DFT results

According to DFT-r2SCAN, monoclinic Ta2O5 (space group C2, no. 5) has a pressure coefficient dω/dp of the highest optical phonon of -3.6 cm-1/GPa, a Grueneisen coefficient of the highest-lying vibrational mode of -0.24, a lowest Grüneisen parameter among modes from 50 cm-1 upward of -0.82 and a bulk modulus of 51 GPa.
According to DFT-r2SCAN, cubic MnCu7 (space group Fm-3m, no. 225) has a pressure coefficient dω/dp of the highest optical phonon of 3.8 cm-1/GPa, a Grueneisen coefficient of the highest-lying vibrational mode of 2.04, a lowest Grüneisen parameter among modes from 50 cm-1 upward of 1.6 and a bulk modulus of 148 GPa.
According to r2SCAN+rVV10, trigonal Mg2Al2Te2S3 (space group P-3m1, no. 164) has a pressure coefficient dω/dp of the highest optical phonon of 7.3 cm-1/GPa, a Grueneisen coefficient of the highest-lying vibrational mode of 0.44, a lowest Grüneisen parameter among modes from 50 cm-1 upward of -0.8 and a bulk modulus of 34 GPa.
At the DFT-r2SCAN level, tetragonal CuMg2InS4 (space group I-42m, no. 121) shows a pressure coefficient dω/dp of the highest optical phonon of 10.0 cm-1/GPa, a Grueneisen coefficient of the highest-lying vibrational mode of 1.84, a lowest Grüneisen parameter among modes from 50 cm-1 upward of -0.6 and a bulk modulus of 66 GPa.
According to r2SCAN+rVV10, AlSiS (space group R-3m) has a pressure coefficient dω/dp of the highest optical phonon of 5.4 cm-1/GPa, a Grueneisen coefficient of the highest-lying vibrational mode of 0.38, a lowest Grüneisen parameter among modes from 50 cm-1 upward of -0.5 and a bulk modulus of 37 GPa.
According to DFT-r2SCAN, monoclinic Ni3PtSi4 (space group P21/m, no. 11) has a pressure coefficient dω/dp of the highest optical phonon of 3.1 cm-1/GPa, a Grueneisen coefficient of the highest-lying vibrational mode of 1.32, a lowest Grüneisen parameter among modes from 50 cm-1 upward of 1.2 and a bulk modulus of 183 GPa.
At the DFT-r2SCAN level, hexagonal ZrRhSn (space group P-62c, no. 190) shows a pressure coefficient dω/dp of the highest optical phonon of 2.9 cm-1/GPa, a Grueneisen coefficient of the highest-lying vibrational mode of 1.83, a lowest Grüneisen parameter among modes from 50 cm-1 upward of 1.4 and a bulk modulus of 153 GPa.
At the DFT-r2SCAN level, beta-LiAg (space group Pm-3m, no. 221) shows a pressure coefficient dω/dp of the highest optical phonon of 10.5 cm-1/GPa, a Grueneisen coefficient of the highest-lying vibrational mode of 1.49, a lowest Grüneisen parameter among modes from 50 cm-1 upward of 1.49 and a bulk modulus of 46 GPa.
According to DFT-r2SCAN, α-MnAs (space group P63/mmc, no. 194) has a pressure coefficient dω/dp of the highest optical phonon of 4.6 cm-1/GPa, a Grueneisen coefficient of the highest-lying vibrational mode of 1.17, a lowest Grüneisen parameter among modes from 50 cm-1 upward of 1.17 and a bulk modulus of 68 GPa. Experiment gives it a bulk modulus of 28.8 GPa (single crystal, Reuss value from compliances measured by Dörfler and Bärner).
According to r2SCAN+U, orthorhombic CaZnCo2F8 (space group Cmmm, no. 65) has a pressure coefficient dω/dp of the highest optical phonon of 8.1 cm-1/GPa, a Grueneisen coefficient of the highest-lying vibrational mode of 1.63, a lowest Grüneisen parameter among modes from 50 cm-1 upward of -7.7 and a bulk modulus of 101 GPa.
According to DFT-r2SCAN, NiAs-type AlP has a pressure coefficient dω/dp of the highest optical phonon of 4.4 cm-1/GPa, a Grueneisen coefficient of the highest-lying vibrational mode of 1.08, a lowest Grüneisen parameter among modes from 50 cm-1 upward of 1.08 and a bulk modulus of 113 GPa. Experiment gives AlP (F-43m) a bulk modulus of 95 GPa.
According to DFT-r2SCAN, BaNi2P4 (space group I4/mmm) has a pressure coefficient dω/dp of the highest optical phonon of 8.9 cm-1/GPa, a Grueneisen coefficient of the highest-lying vibrational mode of 2.09, a lowest Grüneisen parameter among modes from 50 cm-1 upward of -0.5 and a bulk modulus of 107 GPa.
At the r2SCAN+U level, orthorhombic InMoO4 (space group Cmmm, no. 65) shows a pressure coefficient dω/dp of the highest optical phonon of 5.5 cm-1/GPa, a Grueneisen coefficient of the highest-lying vibrational mode of 1.42, a lowest Grüneisen parameter among modes from 50 cm-1 upward of -6.5 and a bulk modulus of 205 GPa.
According to DFT-r2SCAN, defect chalcopyrite ZnGa2S4 (space group I-4, no. 82) has a pressure coefficient dω/dp of the highest optical phonon of 7.9 cm-1/GPa, a Grueneisen coefficient of the highest-lying vibrational mode of 1.11, a lowest Grüneisen parameter among modes from 50 cm-1 upward of 0.1 and a bulk modulus of 51 GPa.
At the DFT-r2SCAN level, Co3C (space group Pnma) shows a pressure coefficient dω/dp of the highest optical phonon of 2.9 cm-1/GPa, a Grueneisen coefficient of the highest-lying vibrational mode of 1.18, a lowest Grüneisen parameter among modes from 50 cm-1 upward of 0.91 and a bulk modulus of 249 GPa. In the lab, it shows a bulk modulus of 237 GPa (synchrotron XRD in a diamond anvil cell).
At the r2SCAN+rVV10 level, MgCd3Se4 (space group P-43m) shows a pressure coefficient dω/dp of the highest optical phonon of 9.5 cm-1/GPa, a Grueneisen coefficient of the highest-lying vibrational mode of 1.79, a lowest Grüneisen parameter among modes from 50 cm-1 upward of -2.7 and a bulk modulus of 53 GPa.